Simulation summary

| formula | space group | case | theory | remark | result | measured |
|---|---|---|---|---|---|---|
| C14 Laves phase Tc₂Sc | P6₃/mmc, #194 | neutral Tc-site vacancy (6-fold site), 36-atom simulation cell | r2SCAN | - | average outward breathing displacement of the defect's nearest neighbours -0.084 angstrom; max. displacement of host atoms 0.087 angstrom | - |
| Pd4Ni5 | I4/mmm | neutral Ni vacancy (next to 8 Ni and 4 Pd), 27-atom cell | HSE06 | doubtful: the cells may be in different spin or electronic states, so their differences needn't come from the stated change | electronic density of states near the Fermi level (within about 0.4 eV) 0.376 states/eV per atom; spin polarisation near the Fermi level -47.64 %; net spin magnetic moment per cell 16.87 Bohr magnetons; largest single-site spin moment (m_max) 1.273 Bohr magnetons | - |
| Sr2As5P | Cm | - | WC | - | electronic density of states near the Fermi level (within about 0.4 eV) 0.131 states/eV per atom | - |
| Bi₂Ni₃Se₂ | I2₁3, #199 | neutral Se-site vacancy, 28-atom cell, μ_i = μ_i(pure element) | LDA | doubtful: it includes the strain energy of another functional's geometry | formation energy E_f 2.37 eV | - |
| (110)-oriented HfCu₂Rb₂Te₄ surface | C2/m, #12 | film 11.9 angstroms in thickness | HSE06 | - | theoretical band gap E_g 1.26 eV | - |
| WPtSrO₆ | P312, #149 | - | r2SCAN | doubtful | m_e* 2.53 m_0 | - |
| AgRu₅Y₆ | - | (001) surface slab, t_film ≈ 7 Å, surface ∥ parent {110}_cubic, outermost Ru → Rh | HSE06 | - | vacuum work function 3.46 eV | - |
| Sn₃TaS₈ | C2/m, #12 | As-on-S substitution (site 3 of 4), 1/24 substitution | r2SCAN+D3(BJ) | - | electronic density of states near the Fermi level (within about 0.4 eV) 0.158 states/eV per atom | - |
| WC-type vanadium carbide | - | - | r2SCAN | - | net magnetic moment μ 0.41 μB per atom | - |
| ordered In₀.₇₅Ga₀.₂₅Se₀.₅S₀.₅ | P3m1, #156 | neutral In-site vacancy (site 2 of 6), 48-atom cell, μ_i = μ_i(pure element) | LDA | doubtful: it includes the strain energy of another functional's geometry | formation energy E_f 2.31 eV | - |
| In5AlAs3Sb3 | Pm | Pb substituting for In (site 4 of 5), 1 in 10 | r2SCAN+rVV10 | doubtful | substitution energy 1.15 eV | - |
| PdF₅ | C2/c, #15 | neutral H interstitial defect, 36-atom host supercell, Pd-rich regime | rev-vdW-DF2 | doubtful: it includes the strain energy of another functional's geometry | formation energy E_f -3.00 eV | - |
| MoNbTa₆ | Cmmm, #65 | - | r2SCAN | - | lattice parameter a 6.576 angstrom; cell parameter along the b axis 9.274 angstrom; c-axis length 4.639 angstrom | - |
| (100)-oriented Ag₂Pd₅Zr surface | I4/mmm, #139 | film 6.0 angstroms in thickness | EV93 | - | vacuum work function 3.89 eV | - |
| MoIrAl | Imma | - | r2SCAN+SOC | - | enthalpy of formation -0.37 eV per atom | - |
| rock-salt lutetium monoselenide | Fm-3m, #225 | - | r2SCAN | - | electronic density of states near the Fermi level (within about 0.4 eV) 0.425 states/eV per atom | - |
| Ga₂InTeSe₂ | P3m1, #156 | - | DSH | - | theoretical max. energy gap near E_F 1.149 eV; theoretical E_LUMO − E_HOMO 1.149 eV | - |
| Hf₃S₅Te | P31m, #157 | 2D sheet, 1L | LDA | - | IP 6.01 eV | - |
| Sc2S | P63/mmc | (10-10) surface, 5.9 Å film | HSE06 | - | electronic density of states near the Fermi level (within about 0.2 eV) 0.715 states/eV per atom | - |
| PuOI | P4/nmm | - | rev-vdW-DF2 | - | cell volume per atom 24.0 Å³/atom | volume = 24.97 Å³/atom (diffraction) |
| (10-10)-oriented Sn₆Cu₄AuCo surface | P-3m1, #164 | film 3.5 angstroms in thickness | HSE06 | - | net magnetic moment μ 0.09 μB per atom | - |
| (001)-oriented Sn₂Cu surface | Pnma, #62 | film 11.7 angstroms in thickness | r2SCAN+SOC | - | theoretical band gap E_g 0.00 eV | - |
| RuSrGe₃ | P6₃/mmc, #194 | neutral interstitial Ge, 30-atom cell, μ_i = μ_i(pure element) | PBEsol | - | formation energy E_f 2.86 eV | - |
| Zr2ZnGa3 | R-3m | neutral Zn-on-Ga antisite, 24-atom cell | BEEF-vdW | - | electronic density of states near the Fermi level (within about 0.4 eV) 0.527 states/eV per atom | - |